First-principles data

Bi2Sb2STe5 (space group P2/m) by HSE06+D3 => cell volume per atom 31.9 Å3/atom
Pb3Te2Br2 (space group C2/m), (001)-plane biaxial strain: +1.5% by r2SCAN0 => theoretical smallest valence-to-conduction band gap at the same k-point 2.416 eV, median of the optical transition energies 4.466 eV
Ag3Pt4 (space group R3) by EAM (force field) (remark: without LO-TO splitting) => ω_max(Γ) 201 cm⁻¹
Co9InSn2 (space group P-3m1) by r2SCAN meta-GGA => average DOS within approximately ±0.4 eV of the Fermi level 0.849 states/eV per atom, degree of spin polarisation around E_F -61.60 %, highest spin magnetic moment among all atomic sites 1.980 μ_B
Ni2TaP2 (space group P-3m1) by HSE06 hybrid DFT => theoretical electronic band gap 0.00 eV
Ti3SeTe5 (space group P3m1) by rev-vdW-DF2 => theoretical electronic band gap 0.00 eV
Ga4InP2As3 (space group Imm2), -3% strain along [010], no Poisson relaxation by r2SCAN meta-GGA => electron band mass 0.08 m_e
InFe2Si (space group P4/mmm), ferromagnetic by TM => total magnetic moment per atom 0.37 μ_B/atom
Ir3AgCu4 (space group Cm), -0.5% biaxial strain in the (001) plane by PET-OMAD-S (machine-learned potential) => strain energy 0.695 meV/atom, average in-plane stress (tensile positive) -1.780 GPa
HP1-SiS2 by rev-vdW-DF2 => cell volume per atom 22.6 Å3/atom [experiment: SiS2 (I-42d): volume 21.34 Å³/atom (diffraction)]
HfPdCu (space group I4mm), -1.5% biaxial strain in the (110) plane by DFT (PBEsol) => average DOS within approximately ±0.2 eV of the Fermi level 0.391 states/eV per atom, avg. Fermi velocity v_F 4.993 10⁵ m/s, strain energy 8.715 meV/atom, average in-plane stress (tensile positive) -6.139 GPa
Cu2CoSe3 (space group Pmmn) by SCAN (remark: doubtful: it includes the strain energy of another functional's geometry) => E_f -0.10 eV atom⁻¹